Within rev-vdW-DF2, LiYI$_4$ [C2/m, #12] is found to have a V/N of 37.0 A^3/atom. Within DFT-HSE06, HfOSe [P4/nmm, #129] is found to have a V/N of 14.4 A^3/atom. F<sub>7</sub>Na<sub>3</sub>Ru [Cm] was studied in DFT-PBEsol, where its V/N equals 13.9 A^3/atom. C$_{20}$H$_{20}$F$_6$O$_4$PS$_{12}$ [P$\bar{1}$, #2] (at 3 gigapascals) was studied in rVV10, where its V/N equals 10.3 A^3/atom. Measurements on C20H20F6O4PS12 (P-1) at ambient pressure find a volume of 12.20 Å³/atom (293 K, diffraction). Ga8TeSe4S3 [P3m1] (at 1 GPa) was studied in HSE06+D3, where its V/N equals 23.6 A^3/atom. Mg$_2$AgAlTe$_4$ [I$\bar{4}$2m, #121] (-1% (100) biaxial strain) was studied in PET-OMAD-S (machine-learned potential), where its V/N equals 31.4 A^3/atom. Nb$_4$Co$_3$ [P6/mmm, #191] was studied in DFT-HSE06, where its V/N equals 14.2 A^3/atom. Within DFT-PBEsol, Sc$_2$ZnCoGa$_4$ [Amm2, #38] is found to have a V/N of 15.7 A^3/atom. Fe$_2$NiSn$_3$ [Cmmm, #65] was studied in DFT-HSE06, where its V/N equals 18.6 A^3/atom. Within DFT-r2SCAN, CuAgAl$_2$S$_3$Te [Cm, #8] is found to have a V/N of 21.6 A^3/atom. Ta$_2$Pt$_2$GeSi [Pmc2$_1$, #26] was studied in DFT-r2SCAN, where its V/N equals 15.5 A^3/atom. Within r2SCAN+D3(BJ), C$_4$H$_{10}$N$_2$O$_4$ [P2$_1$2$_1$2$_1$, #19] is found to have a V/N of 7.7 A^3/atom. Measurements on it find a volume of 8.11 Å³/atom (diffraction). Within EAM (force field), Ni$_6$Cu$_5$Al [Immm, #71] (uniaxial strain ε = +2% along [010]) is found to have a V/N of 11.7 A^3/atom. Within DFT-PBEsol, PtRhNiAl$_3$ [P4mm, #99] is found to have a V/N of 13.1 A^3/atom. zircon-type ScVO4 [I41/amd] (+1% biaxial strain in the (001) plane) was studied in DFT-HSE06, where its V/N equals 11.9 A^3/atom. As measured, unstrained ScVO4 (I41/amd) has a volume of 11.72 Å³/atom (diffraction). beta-Li3TaO4 [C2/c] (+2% uniaxial strain along [001]) was studied in DFT-r2SCAN, where its V/N equals 9.4 A^3/atom. In the lab, unstrained Li3TaO4 (C2/c) shows a volume of 9.43 Å³/atom (293 K, diffraction). Na$_4$SrAs$_2$ [R$\bar{3}$m, #166] was studied in PET-MAD-S 1.6 (machine-learned potential), where its V/N equals 25.4 A^3/atom. Within DFT-r2SCAN, Pt$_2$NiCu$_9$ [Cmmm, #65] (+1.5% (001) biaxial strain) is found to have a V/N of 12.1 A^3/atom. Hf3Mo2C2N3 [R3m] was studied in MACE-MPA-0 (machine-learned potential), where its V/N equals 11.3 A^3/atom. Within PET-MAD-S 1.6 (machine-learned potential), Ga$_2$AlN$_2$Sb [P3m1, #156] is found to have a V/N of 16.2 A^3/atom. Al7N2P2Sb3 [R3m] was studied in PET-OMat-S (machine-learned potential), where its V/N equals 21.1 A^3/atom. Within DFT-PBEsol, MoFeIrSn [R3m, #160] is found to have a V/N of 15.1 A^3/atom. Within PET-OMat-S (machine-learned potential), Mn$_2$Al$_5$Ga [Pbam, #55] (remark: not the ground state) is found to have a V/N of 14.5 A^3/atom. WVS4 [Cmm2] was studied in optB88-vdW, where its V/N equals 18.2 A^3/atom.